First-principles data

We ran r2SCAN on Cu2GaBTe4 (space group I-4) and found that its optical dielectric constant calculated with r2SCAN is 11.27.
We ran r2SCAN on Mg2BaLi2SiTe2 (space group No. 166) and found that its optical dielectric constant calculated with r2SCAN is 7.94.
We ran r2SCAN on LiTaTeO6 (space group P42nm) and found that its optical dielectric constant calculated with r2SCAN is 4.28.
We ran r2SCAN on SrLaAlGeO6 (space group R3) and found that its optical dielectric constant calculated with r2SCAN is 4.12.
We ran r2SCAN on Cd3Hg2TeS4 (space group No. 119) and found that its optical dielectric constant calculated with r2SCAN is 8.81.
We ran r2SCAN on OsTeS (space group No. 198) and found that its optical dielectric constant calculated with r2SCAN is 15.26.
When HgZnGa3As3Se2 (space group Cm) is calculated with r2SCAN, the optical dielectric constant calculated with r2SCAN is 10.31.
We ran r2SCAN on ZrTe2O6 (space group No. 4) and found that its optical dielectric constant calculated with r2SCAN is 3.98.
We ran r2SCAN on ScSbO3 (space group No. 160) and found that its optical dielectric constant calculated with r2SCAN is 4.36.
When Bi2S3 (space group No. 166) is calculated with r2SCAN, the optical dielectric constant calculated with r2SCAN is 10.19. Experimentally, Bi2S3 (orthorhombic, Pnma) has an electronic permittivity of 10.9.
When LaLi6Sb3 (space group No. 166) is calculated with r2SCAN, the optical dielectric constant calculated with r2SCAN is 11.41.
When ZnTe (space group No. 186) is calculated with r2SCAN, the optical dielectric constant calculated with r2SCAN is 7.74. Experimentally, ZnTe (sphalerite, F-43m) has an electronic permittivity of 7.28.
When CuY2LiSe4 (space group No. 160) is calculated with r2SCAN, the optical dielectric constant calculated with r2SCAN is 7.14.
When Al4Si3P8 (space group No. 156) is calculated with r2SCAN, the optical dielectric constant calculated with r2SCAN is 9.10.
When ZrIn3Sc2CuNa4S12 (space group No. 11) is calculated with r2SCAN, the optical dielectric constant calculated with r2SCAN is 6.35.
When ZnH2 (space group No. 122) is calculated with r2SCAN, the optical dielectric constant calculated with r2SCAN is 3.79.
When rutile (TiO2) is calculated with r2SCAN, the optical dielectric constant calculated with r2SCAN is 6.99. In experiments on TiO2 (P42/mnm), the electronic permittivity is 6.34 (average over crystal directions).
We ran r2SCAN on WO3 (space group Fd-3m) and found that its optical dielectric constant calculated with r2SCAN is 5.34. As measured, WO3 (P21/c) has an electronic permittivity of 5 (300 K).
When WBaS4 (space group No. 52) is calculated with r2SCAN, the optical dielectric constant calculated with r2SCAN is 4.67.
When Hf2Ba3K2O5ClF5 (space group No. 129) is calculated with r2SCAN, the optical dielectric constant calculated with r2SCAN is 3.00.
When SiC (space group No. 58) is calculated with r2SCAN, the optical dielectric constant calculated with r2SCAN is 6.56. When SiC (3C, F-43m) is measured, the electronic permittivity is 6.5.
We ran r2SCAN on BeMgC (space group No. 129) and found that its optical dielectric constant calculated with r2SCAN is 7.86.
We ran r2SCAN on Sr2CO4 (space group No. 62) and found that its optical dielectric constant calculated with r2SCAN is 3.25.
We ran r2SCAN on Al2ZnCu3Si5AsP12 (space group No. 82) and found that its optical dielectric constant calculated with r2SCAN is 11.53.